Calculated properties

LC-ωPBE predicts that NaTePO5 (P-1) has a computed band gap of 10.32 eV. In the lab, NaTePO5 (P-1) shows a band gap of 3.83 eV (powder, 298 K, UV-vis-NIR diffuse reflectance).